Computed values

SrIn₂Te₂Se₂ (F222, orthorhombic)
functional: r²SCAN+rVV10
formation energy: -1.00 eV/atom

HgNb₂O₆ (Pbcn, orthorhombic)
functional: DFT-r2SCAN
volume: 12.8 Å³/atom

Sc₁₀C₃Sb₄ (I4/mmm, tetragonal)
functional: DFT-r2SCAN
shear modulus: 61 GPa
Young's modulus: 151 GPa

TiMnBe₄ (F4̄3m, cubic)
functional: DFT-r2SCAN
density: 3.90 g/cm³
energy above competing phases: -43 meV/atom
cohesive energy: 4.15 eV/atom
states at Fermi level: 0.25 per eV per atom

CuAl₃₁Bi₁₆Sb₁₆ (C2, monoclinic)
functional: r²SCAN+rVV10
formation energy: -0.08 eV/atom

Co₂B (dicobalt boride) (I4/mcm, tetragonal)
functional: DFT-r2SCAN
volume: 8.6 Å³/atom
experimental value: volume = 8.85 Å³/atom (diffraction)

Cr3B2 (P4/mbm), (201) surface, no spin
functional: DFT-r2SCAN
work function: 5.00 eV

Zr₃AsTe₃ (P2₁/m, monoclinic), (100) slab
functional: DFT-r2SCAN
surface energy: 0.34 J/m2